4H-Ge (+1.5% (0001) biaxial strain) was studied in CHGNet 0.3.0 (machine-learned potential), where its atomic volume equals 23.9 Å³/atom. Experimentally, unstrained Ge (Fd-3m) has a volume of 22.63 Å³/atom (diffraction).
Cu (Fm-3m) (+1% uniaxial strain along [111]) was studied in PBE+rVV10L, where its atomic volume equals 11.9 Å³/atom. Experimentally, unstrained Cu (Fm-3m) has a volume of 11.58 Å³/atom (diffraction).
Within GGA-PBE, ErNiAuGa2 (P4/nmm, No. 129) is found to have an atomic volume of 17.8 Å³/atom.
AgCuIn2S4 (I-4, No. 82) was studied in MACE-MPA-0 (machine-learned potential), where its atomic volume equals 23.6 Å³/atom.
hexagonal diamond Sn was studied in rVV10, where its atomic volume equals 37.4 Å³/atom. As measured, Sn (I41/amd) has a volume of 27.06 Å³/atom (298 K, diffraction).
KAg2PS4 (I-42m, No. 121) was studied in PET-MAD-S 1.6 (machine-learned potential), where its atomic volume equals 22.7 Å³/atom. Experimentally, it has a volume of 22.56 Å³/atom (diffraction).
Mo3Ru3P2 (Pm, No. 6) (P = 4 GPa) was studied in PET-MAD-S 1.6 (machine-learned potential), where its atomic volume equals 14.0 Å³/atom.
CoZnO2 (P3m1, No. 156) (-3% (0001) biaxial strain) was studied in PET-OMat-S (machine-learned potential) (remark: not the ground state), where its atomic volume equals 12.0 Å³/atom.
NaLiY2S4 (P1, No. 1) (ordered, space group Cm) was studied in r²SCAN, where its atomic volume equals 21.4 Å³/atom.
Within GGA-PBEsol, Ta2GeSn (P-6m2) is found to have an atomic volume of 26.5 Å³/atom.
Within GGA-PBEsol, HfV4C3 (P63/mmc) (at 2.5 GPa) is found to have an atomic volume of 10.8 Å³/atom.
Cs2Zn3N2S (P6/mmm, No. 191) was studied in LDA, where its atomic volume equals 27.2 Å³/atom.
Within MACE-MPA-0 (machine-learned potential), ordered Mg0.375Cd0.625 (P3m1, No. 156) (uniaxial strain ε = +3% along [1-100]) is found to have an atomic volume of 22.7 Å³/atom.
CsCl-type LaHg was studied in GGA-PBEsol, where its atomic volume equals 28.3 Å³/atom. In experiments on it, the volume is 28.85 Å³/atom (diffraction).
SrPbTi2O6 (P4/mmm, No. 123) was studied in GGA-PBE, where its atomic volume equals 12.3 Å³/atom.
rock-salt LaTe (Fm-3m, No. 225) was studied in LDA, where its atomic volume equals 32.3 Å³/atom. As measured, it has a volume of 33.11 Å³/atom (diffraction).